{"formula": "ordered In0.5Al0.25Ga0.25As0.75Sb0.25", "sg": "Pm", "xc": "DFT (PBEsol)", "V/N [Å3/atom]": 26.8}
{"formula": "WTaSi4", "sg": "F222", "xc": "PET-MAD-S 1.6 (machine-learned potential)", "V/N [Å3/atom]": 13.8}
{"formula": "ordered MoZr0.5Ti0.5O4", "sg": "C222", "xc": "DFT (PBEsol)", "V/N [Å3/atom]": 12.7}
{"formula": "ordered Ta0.5Nb0.5C", "sg": "P4/mmm", "xc": "MACE-MPA-0 (machine-learned potential)", "V/N [Å3/atom]": 11.3}
{"formula": "ordered Ge0.25Si0.75", "sg": "Cm", "xc": "DFT (r2SCAN)", "V/N [Å3/atom]": 21.5}
{"formula": "Cu2GeSe4", "sg": "I-42m", "xc": "PET-OMat-S (machine-learned potential)", "V/N [Å3/atom]": 23.1}
{"formula": "Au3In3Sb2", "sg": "Pmm2", "xc": "PET-OMAD-S (machine-learned potential)", "V/N [Å3/atom]": 24.7}
{"formula": "NiTeSe", "sg": "P3m1", "xc": "MACE-MPA-0 (machine-learned potential)", "V/N [Å3/atom]": 21.0}
{"formula": "ordered CsMgBrCl0.5I1.5", "sg": "Pm", "xc": "DFT (PBEsol)", "V/N [Å3/atom]": 35.8}
{"formula": "KNaSe", "sg": "Pnma", "xc": "MACE-MPA-0 (machine-learned potential)", "V/N [Å3/atom]": 28.6, "experiment": "volume 28.00 Å³/atom (diffraction)"}
{"formula": "cuprite-type Ag2O", "sg": "Pn-3m", "xc": "SevenNet-0 (machine-learned potential)", "V/N [Å3/atom]": 18.9, "experiment": "volume 17.50 Å³/atom (diffraction)"}
{"formula": "In2Si2O7", "sg": "C2/m", "xc": "DFT (PBE)", "V/N [Å3/atom]": 12.4, "experiment": "volume 11.89 Å³/atom (300 K, diffraction)"}
{"formula": "Zn2BiSbN4", "sg": "I-4m2", "xc": "DFT (PBEsol)", "V/N [Å3/atom]": 12.2}
{"formula": "Co2FeTi", "sg": "Fm-3m", "xc": "DFT (PBEsol)", "V/N [Å3/atom]": 11.7}
{"formula": "Zn2CaP2", "sg": "C2/m", "xc": "DFT (r2SCAN)", "V/N [Å3/atom]": 19.0, "experiment": "Zn2CaP2 (P-3m1): volume 19.31 Å³/atom (diffraction)"}
{"formula": "ordered Al1.5Ga0.5O3", "sg": "R-3", "xc": "SevenNet-l3i5 (machine-learned potential)", "V/N [Å3/atom]": 9.1}
{"formula": "beta-cristobalite silicon dioxide", "sg": "I-42d", "xc": "non-SCC DFTB (tight binding)", "V/N [Å3/atom]": 14.1, "experiment": "SiO2 (P3221): volume 12.55 Å³/atom (diffraction)"}
{"formula": "CuAu6", "sg": "R-3m", "xc": "PET-MAD-S 1.6 (machine-learned potential)", "V/N [Å3/atom]": 17.0}
{"formula": "beta-silicon carbide", "xc": "Tersoff (force field)", "V/N [Å3/atom]": 10.4, "experiment": "volume 10.35 Å³/atom (diffraction)"}
{"formula": "copper", "sg": "Fm-3m", "xc": "DFT (PBE)", "V/N [Å3/atom]": 11.9, "experiment": "volume 11.81 Å³/atom (diffraction)"}
{"formula": "In3ScO6", "sg": "R3", "xc": "DFT (PBEsol)", "V/N [Å3/atom]": 12.5}
{"formula": "Zr2HfS2Se2Te2", "sg": "C2", "xc": "rVV10", "V/N [Å3/atom]": 27.6}
{"formula": "CrTiH", "sg": "Amm2", "xc": "PET-OMat-S (machine-learned potential)", "V/N [Å3/atom]": 10.1}
{"formula": "indium", "sg": "P63/mmc", "xc": "PET-OMAD-S (machine-learned potential)", "V/N [Å3/atom]": 25.6, "experiment": "In (I4/mmm): volume 26.02 Å³/atom (diffraction)"}